First-principles data

formula; space group; case; functional; remark; result; experimental value
Cu2TlTe2; I4/mmm; neutral thallium antisite on the tellurium site, 25-atom cell, from the pure elements; BLYP; doubtful: it includes the strain energy of another functional's geometry; formation energy E_f 0.71 eV; -
Ta2AgAl5; P4/mmm; lead replacing silver, 1 in 4; PBE; -; DOS within ~0.4 eV of E_F 0.392 states/eV per atom; -
Cu3InGa2S3Se3; P31m; -; PW91; doubtful: it includes the strain energy of another functional's geometry; formation energy referenced to the P3m1 phases of CuInSSe and CuGaSSe -3.888 meV/atom; -
Li2LuCl5; I4/m; (100) surface, 4.0 Å film; PBE; -; valence band maximum below the vacuum level 6.70 eV; -
RuRhAgAl; F-43m; neutral aluminum antisite on the ruthenium site, 32-atom cell, from the pure elements; r2SCAN; -; formation energy E_f -1.55 eV; -
MnP-type rhodium germanide; -; -; PBEsol; -; DOS within ~0.4 eV of E_F 0.424 states/eV per atom; -
silver indium telluride; R3m; neutral missing tellurium atom (next to 1 Ag and 3 In), 28-atom cell, from the pure elements; PET-OMAD-S (machine-learned potential); -; formation energy E_f 2.12 eV; -
Li2TiMoO6; R3; -; revPBE; doubtful; effective mass of electrons 1.65 m_0; -
GaInAsSb; R3m; -; PBE; -; DOS within ~0.4 eV of E_F 0.121 states/eV per atom; -
Cu3AsS4; Pmn21; -; HSE06; -; "calculated width of the largest electronic gap close to E_F 1.201 eV; calculated energy separation between the highest filled and lowest empty states 0.712 eV"; band gap 1.24 eV
TaW3Mo; Fmm2; (010) slab, 4.5 Å film; r2SCAN; -; "mean nearest-neighbour (NN) spacing 2.601 Å; film thickness t from the outermost nuclear positions 2.361 Å; min. internuclear distance 2.546 Å"; -
Ba2ZrTiO6; P4mm; fluorine replacing oxygen (next to 1 Ti), 1 in 24; PBE; doubtful; "total spin moment per cell 0.000 μB; largest on-site spin moment 0.000 μB"; -
MgZnSn2O6; R3; -; PBEsol; -; effective mass of electrons 0.22 m_0; -
alpha-cristobalite-like CO2; P41212; (001) surface, 16.9 Å film; B3LYP; -; valence band maximum below the vacuum level 10.71 eV; -
Mo3WSi8; Immm; -; PET-MAD-S 1.6 (machine-learned potential); -; formation energy from the elements -0.43 eV per atom; -
BaAlSiH; P3m1; (11-20) surface, 10.8 Å film; HSE03; -; calculated direct gap E_g,dir 1.059 eV; -
zinc-blende AlP; F-43m; (110) surface, 11.6 Å film; LDA; -; calculated direct gap E_g,dir 1.635 eV; bulk AlP (F-43m): smallest direct gap 3.6 eV (298 K)
zinc-blende GaBi; F-43m; -; PBE; -; DOS within ~0.2 eV of E_F 0.126 states/eV per atom; -
zinc blende SiGe; -; (110) slab, 7.9 Å film, hydrogen-capped; HSE06@PBE; -; calculated direct gap E_g,dir 1.844 eV; -
Sc2ZnAl; Fm-3m; (110) slab, 9.4 Å film; PBEsol; -; work function 3.90 eV; -
yttrium scandate; P3m1; (11-20) slab, 7.1 Å film; HSEsol; -; valence band maximum below the vacuum level 5.57 eV; -
Ge2SSe; P21/m; two-dimensional (2D) nanosheet, 3 layers; LDA; -; calculated VBM–CBM gap 1.04 eV; bulk Ge2SSe (alloy, Pnma): band gap 1.38 eV (polarised absorption and photoreflectance)
bct silicon; I4/mmm; -; PBE; doubtful: the gap is so narrow that the bands may be inverted; effective mass of electrons 0.38 m_0; Si (phase not stated): electron mass 0.19 m_e (light electrons (smaller of two masses))
La2BC3; Amm2; -; SevenNet-0 (machine-learned potential); -; average volume per atom 17.5 A^3/atom; -
AlGa2As3; I-4m2; neutral missing gallium atom, 54-atom cell; HSEsol; -; "calculated width of the largest electronic gap close to E_F 0.677 eV; calculated energy separation between the highest filled and lowest empty states 0.408 eV; total spin moment per cell 3 μB; largest on-site spin moment 0.282 μB"; -
Ta4Se5S3; -; two-dimensional (2D) nanosheet; PBE; -; calculated VBM–CBM gap 0.00 eV; -
CdZnTe2; P3m1; arsenic replacing tellurium (next to 3 Cd and 1 Zn), 25% As; RPBE+D3; -; "calculated width of the largest electronic gap close to E_F 0.462 eV; calculated energy separation between the highest filled and lowest empty states 0.000 eV"; -
WAl5; P6322; (10-10) slab, 8.4 Å film; revPBE; -; DOS within ~0.2 eV of E_F 0.476 states/eV per atom; -
chalcopyrite magnesium silicon phosphide; -; (110) slab, 16.2 Å film; r2SCAN; -; electron affinity 4.23 eV; -
In2BrCl; -; two-dimensional (2D) nanosheet; PBEsol; -; calculated VBM–CBM gap 2.21 eV; -
InGaPSb; R3m; (11-20) slab, 8.4 Å film; MACE-MPA-0 (machine-learned potential); -; γ_surf 0.26 J/m^2; -
MgSn5O6; Pm; -; revTPSS; -; calculated VBM–CBM gap 0.54 eV; -